First-principles data

- SrNbNO2 in Ima2, at 15 GPa: MACE-MPA-0+D3(BJ) (machine-learned potential) volume 12.4 Å³ per atom
- MoRh4 in I4/mmm: PBEsol+D3(BJ)-ATM volume 13.6 Å³ per atom
- Ni3Al2 in P4/mbm, at 6 gigapascals: r2SCAN volume 11.6 Å³ per atom
- Pd6AgAl2 in Fmmm: PBEsol volume 14.5 Å³ per atom
- PAt3 in R-3, (0001) in-plane biaxial strain of +0.75%: r2SCAN+D3(BJ) volume 41.5 Å³ per atom
- Nb3WTi2C6 in P-3m1: PET-OMAD-S (machine-learned potential) volume 10.5 Å³ per atom
- ScOCl in Pmmn: SevenNet-0+D3(BJ) (machine-learned potential) volume 18.2 Å³ per atom
- SrCd2Au2Al2 in R-3m: PBEsol volume 21.8 Å³ per atom
- Sr2NiPt3Si4 in P-4m2: r2SCAN volume 17.9 Å³ per atom
- antiperovskite Ti3AlN, +3.6% [001] uniaxial strain: PBEsol volume 13.8 Å³ per atom
- moschelite (HgI), at 0.5 gigapascals: r2SCAN+D3(BJ) volume 34.8 Å³ per atom [experiment: HgI (I4/mmm) at ambient pressure: volume 34.92 Å³/atom (150 K, diffraction)]
- YRu2Cd3 in P6/mmm: PBEsol volume 19.4 Å³ per atom
- Co4PtPd2Ni3 in P4mm, at 5 gigapascals: r2SCAN volume 11.9 Å³ per atom
- ordered Hg0.25Cd0.75S0.875Se0.125 in P3m1: r2SCAN volume 26.1 Å³ per atom
- Ag2GeSTe2 in Cmc2_1, -1.6% [100] uniaxial strain: r2SCAN volume 27.8 Å³ per atom
- Ca2BiNbO6 in C2/m, -3% [010] uniaxial strain: PBEsol volume 13.6 Å³ per atom